PBEsol+DMFT run on CsFe2SbP [Cmcm] finished: largest lasting moment of a d shell in the paramagnet = 0.780 μB, largest instantaneous moment of a d shell = 1.889 μB, mass enhancement of the quasiparticles = 1.972
PBEsol run on monoclinic NbO10VW2 [C2] finished: volume = 11.8 Å³ per atom
PBEsol run on monoclinic Cu2HfPd5 [C2/m], neutral palladium monovacancy (V_Pd) (next to 4 Hf and 8 Pd), 32-atom host supercell finished: density of states within about 0.4 eV of the Fermi level = 0.306 states/eV per atom
HISS run on tetragonal AgCl7Cs2 (010) surface [I4/mmm], 7.6 Å thick layer finished: computed band gap = 2.36 eV
PBEsol run on VWO5 [P1] finished: computed band gap = 0.00 eV
HSE06 run on tetragonal PtSi2V2 [P4/mbm], hafnium dopant on a vanadium site (Hf_V), 1 out of 12 (remark: doubtful: it includes the strain energy of another functional's geometry) finished: substitution energy = -0.66 eV
r2SCAN run on cubic AlNiPdRh [F-43m], zinc dopant on a nickel site (Zn_Ni), 1 out of 8 finished: lattice constant a = 5.954 Å, mean distance from the doped site to its 8 nearest neighbours = 2.575 Å, change in volume per atom = 0.644 %
HSE06 run on monoclinic La3Pd5Si [C2/m], cobalt dopant on a palladium site (Co_Pd) (12-fold site), 1 out of 20 finished: density of states within about 0.4 eV of the Fermi level = 0.398 states/eV per atom, spin polarisation near the Fermi level = -1.20 %, net spin moment of the cell = 1.813 μB, largest spin moment on one atom = 1.902 μB
MEAM (force field) run on rhombohedral Co4FeNi2 (11-20) surface [R3m], 6.1 Å thick layer finished: surface energy = 2.10 J/m²
r2SCAN run on monoclinic Au3Co2Fe2Ni5 [Cm] finished: density of states within about 0.4 eV of the Fermi level = 0.725 states/eV per atom, spin polarisation near the Fermi level = -61.42 %, largest spin moment on one atom = 3.224 μB, energy of mixing from FeCoNi4 and FeCoAu4 in the Amm2 structure = 53.00 meV/atom
HSE06 run on rhombohedral ordered PbSe0.5Te0.5 [R3m], antimony dopant on a selenium site (Sb_Se), 1 out of 7 finished: computed widest gap near the Fermi level = 0.979 eV, computed gap between filled and empty levels = 0.000 eV; vs lab value: undoped PbSe0.5Te0.5 (alloy, Fm-3m): band gap = 0.3 eV (300 K, optical gap)
HSE06 run on monoclinic Au3Ba4 [C2/m] finished: elastic Debye temperature = 108.6 K
r2SCAN+rVV10 run on Mo4SSe2Te5 [Cm], neutral Mo vacancy (site 1 of 4), 24-atom cell finished: mean outward shift of the defect site's first shell of neighbours = 0.014 Å, largest shift of a host atom = 0.605 Å
PBEsol+DMFT run on TiMoCN [P63mc], P substituting for N, 1 in 8 finished: largest lasting moment of a d shell in the paramagnet = 0.247 μB, largest instantaneous moment of a d shell = 1.736 μB
r2SCAN run on beta-Si3N4 [P63/m] finished: electron effective mass = 0.49 electron masses; vs lab value: Si3N4 (amorphous): electron mass = 0.5 m_e (film, approximate value)
PBEsol run on monoclinic AuNaSe2 (010) surface [P21/c], 4.2 Å thick layer finished: ionization energy = 4.77 eV